DFT results

Calculations on SnSi$_6$C (space group P3m1, #156) with mBEEF yield a V/N of 19.0 A^3/atom.
Calculations on CrB$_4$ (space group Immm, #71) ((001) plane strained biaxially by -1.6%) with HSE06 yield a V/N of 7.0 A^3/atom. Experimentally, unstrained CrB4 (Immm) has a volume of 7.45 Å³/atom (diffraction).
Calculations on MnFe2Co3 (space group P4/mmm) with HSE06 yield a V/N of 12.0 A^3/atom.
With r2SCAN, we obtain for ordered CaZn$_{0.75}$Hg$_{0.25}$As (space group P1, #1) a V/N of 23.5 A^3/atom.
Calculations on V$_2$S$_3$ (space group R$\bar{3}$c, #167) (at 6 gigapascals) with GAM yield a V/N of 15.1 A^3/atom.
With SG4, we obtain for BaAuH$_3$ (space group R3m, #160) a V/N of 15.1 A^3/atom.
Calculations on Au$_2$SiS$_3$ (space group Cc, #9) with optB88-vdW yield a V/N of 21.6 A^3/atom.
With HSE06, we obtain for half-Heusler ZrPtSn (uniaxially strained by +1.5% along [001]) a V/N of 21.5 A^3/atom.
Calculations on ScLaZnIn (space group F$\bar{4}$3m, #216) with MACE-MPA-0 (machine-learned potential) yield a V/N of 25.1 A^3/atom.
With SevenNet-l3i5 (machine-learned potential), we obtain for NiF3 (space group Pm-3m) a V/N of 14.0 A^3/atom.
With PET-OMat-S (machine-learned potential), we obtain for LaFeF$_6$ (space group Fm$\bar{3}$m, #225) ((110) plane strained biaxially by -0.8%) a V/N of 19.6 A^3/atom.
Calculations on NiCuZnAl (space group Cmm2, #35) with SevenNet-0 (machine-learned potential) yield a V/N of 12.7 A^3/atom.
Calculations on Ba$_2$LaTaO$_6$ (space group C2/m, #12) (at 10 gigapascals) with r2SCAN yield a V/N of 15.1 A^3/atom.
Calculations on Ag$_2$IrCuAl$_2$ (space group F222, #22) with r²SCAN+SOC (remark: doubtful: this method may have relaxed the cell to another structure than the given one) yield a V/N of 17.5 A^3/atom.
With LDA, we obtain for FeGa (space group P6/mmm, #191) a V/N of 13.7 A^3/atom. Measurements on FeGa (R-3m) find a volume of 13.33 Å³/atom (diffraction).
Calculations on La$_6$Al$_3$ZnCd$_2$ (space group Cmmm, #65) with r²SCAN+D4+SOC yield a V/N of 28.1 A^3/atom.
With HSE06, we obtain for WV (space group Pm$\bar{3}$m, #221) a V/N of 14.3 A^3/atom.
Calculations on Ba2BeN2 (space group I4/mmm) with MACE-MPA-0 (machine-learned potential) yield a V/N of 20.5 A^3/atom.
Calculations on Cd$_3$GeN (space group Pm$\bar{3}$m, #221) with TM yield a V/N of 18.7 A^3/atom.
With LDA, we obtain for Sc$_2$ZrIn (space group P4/mmm, #123) ((001) plane strained biaxially by +2%) a V/N of 21.6 A^3/atom.
Calculations on HgB$_2$Si$_8$N$_8$ (space group P$\bar{3}$m1, #164) with optPBE-vdW yield a V/N of 20.0 A^3/atom.
Calculations on Ga4Ge2TeSe (space group I-4) with PET-MAD-S 1.6 (machine-learned potential) yield a V/N of 25.1 A^3/atom.
Calculations on LaHfGe (space group Fmmm, #69) with MACE-MPA-0 (machine-learned potential) yield a V/N of 25.3 A^3/atom.
With HSE06, we obtain for Ta$_3$Mo$_3$Pt$_2$ (space group R32, #155) a V/N of 16.2 A^3/atom.